DFT-PBEsol run on delafossite copper aluminum oxide (R-3m) finished: lowest optical phonon frequency at Γ (imaginary shown as negative) = 152.2 1/cm, direction-averaged optical dielectric constant = 5.653, zero-frequency electronic refractive index (directional average) = 2.377, signed birefringence (n_ε − n_ω) = -0.347; vs measured: electronic permittivity = 3.6 (single crystal, along c, refractive index from interference fringes)